Benchmark for Ba2Cu(OH)6 (P21/c)

### Volume
| source | value | notes |
|---|---|---|
| r2SCAN+U | 10.82 Å³/atom | calculated |
| r2SCAN | 10.83 Å³/atom | calculated |
| experiment | 10.85 Å³/atom | 298 K, diffraction |